Simulation summary

Ga2NP in Cm; DFT (PBEsol); density of states within about 0.4 eV of the Fermi level: 0.021 states/eV per atom
Sb2Ba2CuO6 in I4/mmm; DFT (PBE); density of states within about 0.4 eV of the Fermi level: 0.135 states/eV per atom
FePtNi6 in Cmcm; DFT (PBE); density of states within about 0.4 eV of the Fermi level: 1.184 states/eV per atom; spin polarisation near the Fermi level: -56.76 %; largest spin moment on one atom: 2.938 μB
Au5Cu3Sn8 in P2/m, uniaxial [001] strain of +2%, laterally clamped; DFT (PBEsol); density of states within about 0.4 eV of the Fermi level: 0.358 states/eV per atom; energy relative to the unstrained cell: 4.048 meV/atom; uniaxial stress, positive in tension: 3.172 GPa
Ru2Ni3Zn in P4/mmm, cell parameters taken from Fe2Ni3Zn; vdW-DF2; density of states within about 0.4 eV of the Fermi level: 0.997 states/eV per atom
Ru2Si in Pnma; DFT (PBEsol); density of states within about 0.4 eV of the Fermi level: 0.781 states/eV per atom
ZrTiSe2S2 in P3m1, under biaxial strain of -0.5% in the (0001) plane; DFT-LDA; density of states within about 0.4 eV of the Fermi level: 0.245 states/eV per atom
CuInSnO4 in Pmc2_1; r2SCAN meta-GGA; density of states within about 0.4 eV of the Fermi level: 0.180 states/eV per atom
Ti2NbMoO8 in Pm; DFT (PBE) (remark: doubtful); density of states within about 0.4 eV of the Fermi level: 0.386 states/eV per atom; largest spin moment on one atom: 1.014 μB
CoPd in P4/mmm, spins alternating (100) planes; DFT (PBEsol); density of states within about 0.4 eV of the Fermi level: 1.794 states/eV per atom; largest spin moment on one atom: 1.863 μB [experiment: CoPd (alloy, Fm-3m): ordered moment = 2 μB (for Co, neutron diffuse scattering)]
TiPt3SSe7 in P3m1, under biaxial strain of +1.2% in the (11-20) plane; PBE+D3(BJ); density of states within about 0.4 eV of the Fermi level: 0.293 states/eV per atom; spin polarisation near the Fermi level: 8.61 %; largest spin moment on one atom: 0.097 μB; energy relative to the unstrained cell: 1.973 meV/atom; mean in-plane stress, positive in tension: 1.287 GPa
TaNbC2 in P-6, +2.4% biaxial strain in the (0001) plane; DFT (PBEsol) (remark: doubtful: the cell isn't fully relaxed); density of states within about 0.4 eV of the Fermi level: 0.590 states/eV per atom; energy relative to the unstrained cell: 16.97 meV/atom; mean in-plane stress, positive in tension: 8.630 GPa
Pb3C2Ge in P3m1, at 6 GPa; r2SCAN meta-GGA; density of states within about 0.4 eV of the Fermi level: 0.199 states/eV per atom
MoFeP in Pnma, under uniaxial strain of +1.5% in the [001] direction; DFT (PBEsol); density of states within about 0.4 eV of the Fermi level: 0.821 states/eV per atom; energy relative to the unstrained cell: 3.244 meV/atom; uniaxial stress, positive in tension: 5.943 GPa
LaAg3 in R-3m, at 12 GPa; DFT (PBE); density of states within about 0.4 eV of the Fermi level: 0.636 states/eV per atom
TiTaNb2Ni8 in R3m; r²SCAN+rVV10; density of states within about 0.4 eV of the Fermi level: 1.255 states/eV per atom
HfNbTi2O8 in Cm, +1.5% biaxial strain in the (001) plane; DFT (PBE) (remark: doubtful); density of states within about 0.4 eV of the Fermi level: 0.354 states/eV per atom
CuNiSe2 in P3m1, under biaxial strain of -1% in the (0001) plane; DFT-LDA; density of states within about 0.4 eV of the Fermi level: 0.549 states/eV per atom
MnP-type NiSi in Pnma; revTPSS; density of states within about 0.4 eV of the Fermi level: 0.283 states/eV per atom
cubic ReO3; DFT (PBE); density of states within about 0.4 eV of the Fermi level: 0.228 states/eV per atom
Ti3TaNb2C6 in P2/m; DFT (PBE); density of states within about 0.4 eV of the Fermi level: 0.302 states/eV per atom
NbWZr2Se8 in P3m1, at 6 GPa; GFN1-xTB (tight binding); density of states within about 0.4 eV of the Fermi level: 0.642 states/eV per atom
SrInGe in Pnma; revPBE; density of states within about 0.4 eV of the Fermi level: 0.339 states/eV per atom
CrBiO4 in Cmcm; r2SCAN meta-GGA; density of states within about 0.4 eV of the Fermi level: 0.255 states/eV per atom; spin polarisation near the Fermi level: 82.83 %; largest spin moment on one atom: 1.515 μB
AlP2N3 in C2/m, -0.5% biaxial strain in the (001) plane; rev-vdW-DF2 (remark: doubtful); density of states within about 0.4 eV of the Fermi level: 0.168 states/eV per atom
Na4Mn4PAs3 in Pmm2, without spin polarization; DFT (PBEsol); density of states within about 0.4 eV of the Fermi level: 0.959 states/eV per atom; energy relative to the ferromagnetic start: 173.5 meV per Mn atom
Ni8GeSi3 in Pm, under uniaxial strain of -2.4% in the [001] direction; r2SCAN meta-GGA; density of states within about 0.4 eV of the Fermi level: 0.392 states/eV per atom
Co7PtPd6 in P4/mmm; PW91; density of states within about 0.4 eV of the Fermi level: 1.204 states/eV per atom; spin polarisation near the Fermi level: -75.52 %; largest spin moment on one atom: 1.927 μB
Li2FeO3 in C2/m, +1% biaxial strain in the (001) plane; DFT (PBEsol); density of states within about 0.4 eV of the Fermi level: 0.416 states/eV per atom; largest spin moment on one atom: 1.683 μB; energy relative to the unstrained cell: 1.314 meV/atom; mean in-plane stress, positive in tension: 2.953 GPa
Mn3AlC in Pm-3m, no spin; DFT (PBEsol); density of states within about 0.4 eV of the Fermi level: 1.552 states/eV per atom
Fe5Pt2Ni4Ag in Pmm2, +2.25% [010]/[001] shear strain; DFT (PBEsol); density of states within about 0.4 eV of the Fermi level: 0.862 states/eV per atom; spin polarisation near the Fermi level: -46.59 %; largest spin moment on one atom: 2.801 μB; energy relative to the unstrained cell: 2.697 meV/atom; shear stress: 3.090 GPa
Mo2CoNiP2 in P-62m, at 3 GPa; RPBE; density of states within about 0.4 eV of the Fermi level: 0.633 states/eV per atom